First-principles data

According to DFT-PBE, In2GaAlO6 (Cm) has a lattice constant a of 12.32 angstrom, a lattice constant b of 3.164 angstrom, a unit cell dimension c of 6.452 angstrom, a mass density of 5.807 g/cm3, a mean nearest-neighbor separation of 1.958 angstrom and a conventional unit cell angle β of 106.2 °.
According to PBE+D3(BJ), Janus SnSSe (P3m1) (at 1 GPa) has a lattice constant a of 3.740 angstrom, a unit cell dimension c of 5.771 angstrom, a mass density of 5.456 g/cm3, a mean nearest-neighbor separation of 2.636 angstrom, a distance from selenium to the closest atom in its first coordination shell of 2.693 angstrom and a distance from selenium to the furthest atom in its first coordination sphere of 2.693 angstrom.
At the DFT-PBE level, Cu2InAlO4 (P-3m1) (-1.5% uniaxial strain along [0001]) shows a lattice constant a of 3.129 angstrom, a unit cell dimension c of 11.49 angstrom, a mass density of 5.674 g/cm3, a mean nearest-neighbor separation of 1.905 angstrom, a distance from indium to the closest atom in its first coordination shell of 2.150 angstrom and a distance from indium to the furthest atom in its first coordination sphere of 2.150 angstrom.
According to DFT-PBEsol, HfZrO4 (hafnium zirconate) (Cmmm) (+3% biaxial strain in the (001) plane) has a lattice constant a of 7.032 angstrom, a lattice constant b of 7.047 angstrom, a unit cell dimension c of 3.165 angstrom, a mass density of 7.066 g/cm3, a mean nearest-neighbor separation of 2.094 angstrom and a distance from hafnium to the closest atom in its first coordination shell of 2.087 angstrom.
According to DFT-PBEsol, Pt2PdNiGe4 (Pm) (-3% uniaxial strain along [001]) has a lattice constant a of 5.661 angstrom, a lattice constant b of 3.669 angstrom, a unit cell dimension c of 5.868 angstrom, a mass density of 11.52 g/cm3, a mean nearest-neighbor separation of 2.440 angstrom and a distance from germanium to the closest atom in its first coordination shell of 2.401 angstrom.
According to DFT-PBE, Mg3Al2N4 (C2/c) (+3% uniaxial strain along [001]) has a lattice constant a of 9.991 angstrom, a lattice constant b of 7.176 angstrom, a unit cell dimension c of 5.656 angstrom, a mass density of 2.997 g/cm3, a mean nearest-neighbor separation of 1.996 angstrom and a distance from aluminum to the closest atom in its first coordination shell of 1.896 angstrom. In experiments on unstrained Mg3Al2N4 (hexagonal), the density is 3.05 g/cm³.
According to PBE+U, Ba4Cr6WO16 (Fmm2) has a lattice constant a of 14.23 angstrom, a lattice constant b of 14.25 angstrom and a unit cell dimension c of 10.41 angstrom.
According to DFT-PBE, HgZnSeTe (R3m) (+2.4% biaxial strain in the (0001) plane) has a lattice constant a of 4.506 angstrom, a unit cell dimension c of 21.11 angstrom, a mass density of 6.343 g/cm3, a mean nearest-neighbor separation of 2.605 angstrom, a distance from selenium to the closest atom in its first coordination shell of 2.472 angstrom and a distance from selenium to the furthest atom in its first coordination sphere of 2.751 angstrom.
According to PBE+U, K3TmV2O8 (P-3m1) has a lattice constant a of 5.971 angstrom and a unit cell dimension c of 7.662 angstrom. Measurements on it find a = 5.883, c = 7.609 Å (single crystal, 293 K, single-crystal X-ray diffraction).
At the DFT-r2SCAN level, Cs2SeBrF6 (Fm-3m) shows a lattice constant a of 9.637 angstrom, a mass density of 3.998 g/cm3 and a mean nearest-neighbor separation of 2.307 angstrom.
According to DFT-PBE, WSn3S8 (R-3m) (-1.6% biaxial strain in the (0001) plane) has a lattice constant a of 7.386 angstrom, a unit cell dimension c of 17.98 angstrom, a mass density of 4.671 g/cm3, a mean nearest-neighbor separation of 2.503 angstrom, a distance from tungsten to the closest atom in its first coordination shell of 2.423 angstrom and a distance from tungsten to the furthest atom in its first coordination sphere of 2.423 angstrom.
According to DFT-PBE, wurtzite indium monoarsenide (P6_3mc) (+2% uniaxial strain along [1-100]) has a lattice constant a of 4.426 angstrom, a unit cell dimension c of 7.152 angstrom, a mass density of 5.266 g/cm3, a mean nearest-neighbor separation of 2.684 angstrom, a distance from arsenic to the closest atom in its first coordination shell of 2.684 angstrom and a distance from arsenic to the furthest atom in its first coordination sphere of 2.699 angstrom. As measured, unstrained InAs (wurtzite, P63mc) has a = 4.274 Å. As measured, unstrained InAs (zincblende, F-43m) has a density of 5.667 g/cm³.
At the DFT-r2SCAN level, I2O5 (iodic anhydride) (P2_1/c) (-3% biaxial strain in the (010) plane) shows a lattice constant a of 10.71 angstrom, a lattice constant b of 5.184 angstrom, a unit cell dimension c of 7.988 angstrom, a mass density of 5.236 g/cm3, a mean nearest-neighbor separation of 1.818 angstrom and a distance from oxygen to the closest atom in its first coordination shell of 1.776 angstrom. Measurements on I2O5 (P21/c) find a = 11.036, b = 5.063, c = 8.135 Å (diffraction, on the paper's own axes). Measurements on unstrained I2O5 (P21/c) find a density of 4.98 g/cm³ (298 K).
At the DFT-r2SCAN level, LiFeP (P4/nmm) (+3% uniaxial strain along [001]) shows a lattice constant a of 3.655 angstrom, a unit cell dimension c of 6.018 angstrom, a mass density of 3.872 g/cm3, a mean nearest-neighbor separation of 2.370 angstrom, a distance from lithium to the closest atom in its first coordination shell of 2.726 angstrom and a distance from lithium to the furthest atom in its first coordination sphere of 2.767 angstrom. As measured, unstrained LiFeP (anti-PbFCl structure, P4/nmm) has a = 3.692, c = 6.031 Å.
According to DFT-PBEsol, Ca3ZnF8 (Cmmm) (-1.2% biaxial strain in the (100) plane) has a lattice constant a of 7.157 angstrom, a lattice constant b of 7.072 angstrom, a unit cell dimension c of 6.798 angstrom, a mass density of 3.258 g/cm3, a mean nearest-neighbor separation of 2.117 angstrom and a distance from calcium to the closest atom in its first coordination shell of 2.208 angstrom.
At the PBE+D3(BJ) level, Ta3NbS7Se (P3m1) shows a lattice constant a of 3.319 angstrom, a unit cell dimension c of 23.53 angstrom, a mass density of 6.947 g/cm3, a mean nearest-neighbor separation of 2.477 angstrom, a distance from selenium to the closest atom in its first coordination shell of 2.589 angstrom and a distance from selenium to the furthest atom in its first coordination sphere of 2.589 angstrom.
At the DFT-PBE level, In2AsP (P-4m2) (-2% uniaxial strain along [001]) shows a lattice constant a of 4.325 angstrom, a unit cell dimension c of 5.955 angstrom, a mass density of 5.002 g/cm3, a mean nearest-neighbor separation of 2.611 angstrom, a distance from phosphorus to the closest atom in its first coordination shell of 2.597 angstrom and a distance from phosphorus to the furthest atom in its first coordination sphere of 2.597 angstrom.
At the DFT-PBEsol level, La3FeAl2O9 (P4/mmm) shows a lattice constant a of 3.785 angstrom, a unit cell dimension c of 11.41 angstrom, a mass density of 6.808 g/cm3, a mean nearest-neighbor separation of 2.046 angstrom, a distance from aluminum to the closest atom in its first coordination shell of 1.880 angstrom and a distance from aluminum to the furthest atom in its first coordination sphere of 1.893 angstrom.
According to DFT-PBE, Ge4S3Se5 (C2) (+1% biaxial strain in the (001) plane) has a lattice constant a of 11.36 angstrom, a lattice constant b of 6.001 angstrom, a unit cell dimension c of 11.09 angstrom, a mass density of 3.784 g/cm3, a mean nearest-neighbor separation of 2.321 angstrom and a distance from germanium to the closest atom in its first coordination shell of 2.264 angstrom.
According to DFT-PBEsol, Sr2TiMnO6 (P4/mmm) (+1.2% uniaxial strain along [110]) (remark: not the ground state) has a lattice constant a of 3.867 angstrom, a unit cell dimension c of 7.615 angstrom, a mass density of 5.455 g/cm3, a mean nearest-neighbor separation of 2.060 angstrom, a distance from titanium to the closest atom in its first coordination shell of 1.933 angstrom and a distance from titanium to the furthest atom in its first coordination sphere of 1.949 angstrom.
According to DFT-PBE, PtPdSi (F-43m) has a lattice constant a of 5.733 angstrom, a mass density of 11.62 g/cm3 and a mean nearest-neighbor separation of 2.482 angstrom.
At the PBE+D3(BJ) level, Hf3ZrS8 (P2/m) shows a lattice constant a of 8.485 angstrom, a lattice constant b of 3.609 angstrom, a unit cell dimension c of 8.489 angstrom, a mass density of 5.662 g/cm3, a mean nearest-neighbor separation of 2.536 angstrom and a conventional unit cell angle β of 94.78 °.
At the DFT-PBE level, HfNbO4 (P-4m2) (-3.6% uniaxial strain along [110]) shows a lattice constant a of 3.541 angstrom, a unit cell dimension c of 5.192 angstrom, a mass density of 8.568 g/cm3, a mean nearest-neighbor separation of 2.037 angstrom, a distance from hafnium to the closest atom in its first coordination shell of 2.046 angstrom and a distance from hafnium to the furthest atom in its first coordination sphere of 2.046 angstrom.
According to DFT-PBEsol, zinc-blende GaN (F-43m) has a lattice constant a of 4.498 angstrom, a mass density of 6.109 g/cm3 and a mean nearest-neighbor separation of 1.948 angstrom. As measured, GaN (F-43m) has a = 4.52 Å (β) and a density of 6.095 g/cm³ (zincblende).
At the DFT-PBE level, AlAsO4 (aluminum orthoarsenate) (P3_121) (-0.8% uniaxial strain along [0001]) shows a lattice constant a of 5.151 angstrom, a unit cell dimension c of 11.39 angstrom, a mass density of 3.157 g/cm3, a mean nearest-neighbor separation of 1.724 angstrom, a distance from arsenic to the closest atom in its first coordination shell of 1.714 angstrom and a distance from arsenic to the furthest atom in its first coordination sphere of 1.718 angstrom. As measured, unstrained AlAsO4 (P3121) has a density of 3.25 g/cm³. As measured, unstrained AlAsO4 (quartz type (C8), P3121) has a = 5.04 Å.
According to DFT-PBEsol, NaLiNb2O6 (R3) (+1% uniaxial strain along [0001]) has a lattice constant a of 5.322 angstrom, a unit cell dimension c of 13.94 angstrom, a mass density of 4.543 g/cm3, a mean nearest-neighbor separation of 1.956 angstrom, a distance from oxygen to the closest atom in its first coordination shell of 1.882 angstrom and a distance from oxygen to the furthest atom in its first coordination sphere of 2.295 angstrom.
At the DFT-PBEsol level, InGaAlP3 (P3m1) (+2% biaxial strain in the (0001) plane) shows a lattice constant a of 4.031 angstrom, a unit cell dimension c of 9.623 angstrom, a mass density of 3.733 g/cm3, a mean nearest-neighbor separation of 2.398 angstrom, a distance from aluminum to the closest atom in its first coordination shell of 2.354 angstrom and a distance from aluminum to the furthest atom in its first coordination sphere of 2.432 angstrom.
According to DFT-PBEsol, Sc2AlN3 (P-3m1) (-1.6% uniaxial strain along [0001]) has a lattice constant a of 3.087 angstrom, a unit cell dimension c of 7.365 angstrom, a mass density of 4.341 g/cm3, a mean nearest-neighbor separation of 2.148 angstrom, a distance from aluminum to the closest atom in its first coordination shell of 2.098 angstrom and a distance from aluminum to the furthest atom in its first coordination sphere of 2.098 angstrom.
According to DFT-r2SCAN, NbZr3O8 (I4/mmm) has a lattice constant a of 5.063 angstrom, a unit cell dimension c of 10.12 angstrom, a mass density of 6.331 g/cm3, a mean nearest-neighbor separation of 2.179 angstrom, a distance from oxygen to the closest atom in its first coordination shell of 2.173 angstrom and a distance from oxygen to the furthest atom in its first coordination sphere of 2.199 angstrom.
According to PBE+U, Tl2ZnVF7 (Ima2) has a lattice constant a of 10.92 angstrom, a lattice constant b of 8.506 angstrom and a unit cell dimension c of 7.792 angstrom.
At the DFT-PBE level, HfTi3O8 (P2/m) shows a lattice constant a of 4.690 angstrom, a lattice constant b of 3.046 angstrom, a unit cell dimension c of 9.386 angstrom, a mass density of 5.575 g/cm3, a mean nearest-neighbor separation of 1.990 angstrom and a conventional unit cell angle β of 90.14 °.
At the DFT-PBEsol level, NiCu3Al3 (Cm) (-1.5% uniaxial strain along [010]) shows a lattice constant a of 8.736 angstrom, a lattice constant b of 3.052 angstrom, a unit cell dimension c of 6.511 angstrom, a mass density of 6.329 g/cm3, a mean nearest-neighbor separation of 2.478 angstrom and a distance from nickel to the closest atom in its first coordination shell of 2.458 angstrom.